Calculated properties

* trigonal ordered Cd0.2Zn0.8Te in P3m1, #156: HSE06 (remark: doubtful: it includes the strain energy of another functional's geometry) ΔEf -0.59 eV atom⁻¹
* orthorhombic GaAl2As2Sb in Imm2, #44: PBEsol+D3(BJ) mean atomic volume 24.5 Å3/atom
* orthorhombic SiH3Br in Cmc21, #36: r2SCAN+D3(BJ) calculated minimum direct energy gap 5.356 eV
* hexagonal NaZnP in P-6m2, #187: r²SCAN mean atomic volume 20.5 Å3/atom
* CuAu-type In0.5Ga0.5As: PBEsol lowest zone-centre optic mode frequency (negative when imaginary) 57.86 1/cm, lattice thermal conductivity at 300 K, averaged over x, y and z 18.07 W/m·K, κL (⊥ c, 300 K) 18.59 W/m·K, κL along the c axis at 300 K 17.02 W/m·K, isotopically pure lattice thermal conductivity κ_pure at 300 K, averaged over x, y and z 18.15 W/m·K [experiment: In0.5Ga0.5As (alloy, F-43m): thermal conductivity 0.05 W/(cm K) (polycrystal, lattice part, minimum of the alloy series)]
* Cs2LiBiCl6 in Fm-3m: WC lowest zone-centre optic mode frequency (negative when imaginary) 21.95 1/cm
* orthorhombic Na2AgBi in Cmcm, #63: evGW0@r2SCAN calculated minimum direct energy gap 0.933 eV
* monoclinic SiP in C2/m, #12: rVV10 calculated band-gap energy 0.92 eV [experiment: SiP (Cmc21): band gap 1.71 eV]
* orthorhombic ordered Hf0.25Ti0.75N in Pmmm, #47: rSCAN (remark: doubtful: it includes the strain energy of another functional's geometry) ΔEf -1.97 eV atom⁻¹
* In2GaAs2Sb in P-3m1: PBEsol product of resistivity and electron mean free path along the c direction 12.81 10⁻¹⁶ Ω m²
* tetragonal Li2GaBO4 in I-4, #82: HSE06 calculated minimum direct energy gap 6.770 eV
* tetragonal SrTi2Pt2 in I4/mmm, #139, on the lattice of SrZr2Pt2: MS2 calculated band-gap energy 0.00 eV
* monoclinic TeSe2 in C2, #5, -2% uniaxial strain along [010]: PET-OMat-S+D3(BJ) (machine-learned potential) (remark: doubtful: it relaxed to a cell whose proportions differ from the given one's by over 8%; without LO-TO splitting) highest phonon wavenumber at q = 0 (without LO–TO splitting) 180 1/cm
* rhombohedral Pb3CdS4 in R-3m, #166: PET-MAD-S 1.6 (machine-learned potential) Hill shear modulus 22.81 GPa, E_Hill 60.81 GPa, single-crystal elastic constant C11 84.21 GPa, single-crystal elastic constant C12 48.73 GPa, single-crystal elastic constant C13 47.87 GPa, single-crystal elastic constant C33 89.76 GPa
* triclinic CuNbVO6 in P1, #1: vdW-DF-C09 total magnetic moment per atom 0.11 Bohr magnetons per atom
* tetragonal Ta3Mo5 in P4/mmm, #123: PET-MAD-S 1.6 (machine-learned potential) Hill shear modulus 92.85 GPa, E_Hill 238.8 GPa, single-crystal elastic constant C11 330.2 GPa, single-crystal elastic constant C12 112.4 GPa, single-crystal elastic constant C13 117.7 GPa, single-crystal elastic constant C33 319.6 GPa